First-principles data

Formula; Space group; System; Functional; Remark; Bulk modulus [GPa]; measured
zinc-blende HgSe; -; -; SCAN; -; 51; bulk modulus 51.66 GPa (ultrasonic elastic constants)
Ge7Sn; Pmn21; -; DFT (r2SCAN); -; 64; -
Ca2HfTeO6; C2/m; -; SevenNet-l3i5 (machine-learned potential); -; 139; -
hcp Re; P63/mmc; -; DFT (r2SCAN); -; 390; bulk modulus 365 GPa (polycrystal, 298 K)
tetragonal PbTiO3; -; -; DFT-PBEsol; -; 81; bulk modulus 82.4 GPa (tetragonal perovskite, 298 K, Birch-Murnaghan fit with K0' fixed at 4, high-pressure X-ray diffraction)
InGa4PSb4; R3m; -; PET-OMat-S (machine-learned potential); -; 45; -
Hg5S4Te; I-4m2; -; Stillinger-Weber (force field); -; 61; -
CuS; F-43m; -; PET-MAD-S 1.6 (machine-learned potential); -; 94; -
SiSn; P-6m2; -; DFT-PBE; -; 55; -
cesium potassium magnesium selenide (CsKMgSe2); P-4m2; -; PET-OMAD-S (machine-learned potential); -; 27; -
Ga4Al3As7; R3m; -; PET-MAD-S 1.6 (machine-learned potential); -; 66; -
cubic perovskite CsCdBr3; Pm-3m; -; DFT (r2SCAN); -; 29; -
RbGeBr3; Pm-3m; under 2 GPa; PET-OMat-S (machine-learned potential); -; 31; -
In5Sb4As; Imm2; -; PET-MAD-S 1.6 (machine-learned potential); -; 45; -
Sn2Ge5Si5; Pm; -; MACE-MPA-0 (machine-learned potential); -; 72; -
B2 NiAl; Pm-3m; -; MS2; -; 179; bulk modulus 158 GPa
CuIn2PS2; I-4m2; -; DFT-PBEsol; -; 72; -
Cs2HgS2O6; R-3m; -; BLYP; -; 39; -
ScGaO3; R32; -; DFT-PBE; -; 184; -
tungsten titanium molybdenum sulfide (WTiMo2S8); P-6m2; -; GFN1-xTB (tight binding); doubtful: it relaxed to a cell whose proportions differ from the given one's by over 8%; 57; -
platinum palladium cobalt silicide (PtPdCo2Si4); Pm; -; PET-OMat-S (machine-learned potential); -; 175; -
Zr2PtCu; P4/mmm; -; SevenNet-l3i5 (machine-learned potential); -; 131; -
indium gallium phosphide (In2GaP3); P3m1; -; DFT-PBEsol; -; 71; -
L12 AuCu3; Pm-3m; in the unit cell of PdCu3; PW91; -; 213; unstrained AuCu3 (Pm-3m): bulk modulus 152 GPa